Calculated properties

According to PBE, B2 W₀.₅Mo₀.₅ has a density ρ of 14.60 g/cm^3, an average nearest-neighbour interatomic distance of 2.745 angstrom, a lattice constant a of 3.169 angstrom and a shortest interatomic distance involving W of 2.745 angstrom.

At the PBEsol level, a sheet of InSbSe₂Te (remark: without LO-TO splitting) shows a highest Γ-point phonon frequency of 193 cm⁻¹.

At the revPBE level, wurtzite MgO in P63mc shows a computed bandgap of 3.4 eV. As measured, MgO (phase not stated) has a band gap of 7.8 eV (bulk value, approximate).

At the PBEsol level, Si₆TaTiV in P2 (uniaxial [010] strain of +2%) shows a mean density of states in a window of roughly ±0.2 eV centred on E_F of 0.312 states/eV per atom, an elastic strain energy of 7.006 meV atom⁻¹ and a σ (uniaxial, tension positive) of 8.351 GPa.

At the PBEsol level, spinel MgS₄Sc₂ (relaxed from Fd-3m) shows a lowest optical-branch frequency at the BZ center (negative for an imaginary mode) of 86.47 cm⁻¹, a one-third of the trace of the high-frequency dielectric tensor of 6.607, a static refractive index n(0) averaged over directions of 2.571 and a signed birefringence (n_ε − n_ω) of 0.000.

At the r2SCAN level, In3Ga2AlSb6 in P3m1 (P3m1 order with 25% unlike pairs) (remark: doubtful: it includes the strain energy of another functional's geometry) shows a formation energy of -0.2 eV atom⁻¹.

At the PBE level, NiPtSi₂ in Pmn2₁ ((001) biaxial strain, ε = -0.8%) shows a mean density of states in a window of roughly ±0.2 eV centred on E_F of 0.278 states/eV per atom.

According to r2SCAN, LiAg2Cd in Fm-3m has a lowest optical-branch frequency at the BZ center (negative for an imaginary mode) of 86.93 cm⁻¹.

According to PBEsol, MgPbS2 in Pmmn has a formation energy of -1.0 eV atom⁻¹.

According to PBE+D3, BrI₃S₄Sb₄ in Pm (uniaxial [001] strain of +0.5%) has a m_e* of 0.34 m₀.

At the r2SCAN+D3(BJ) level, NbTiS4 in P-6m2 (+1.12% shear strain between [11-20] and [1-100]) shows a mean density of states in a window of roughly ±0.2 eV centred on E_F of 0.473 states/eV per atom, an elastic strain energy of 0.446 meV atom⁻¹ and a shearing stress (τ) of 0.654 GPa.

At the PBEsol level, w-AsB (remark: without LO-TO splitting) shows a highest Γ-point phonon frequency of 701 cm⁻¹. As measured, AsB (zinc blende, F-43m) has a highest zone-centre phonon of 698 cm⁻¹ (single crystal, 294 K, Raman spectroscopy).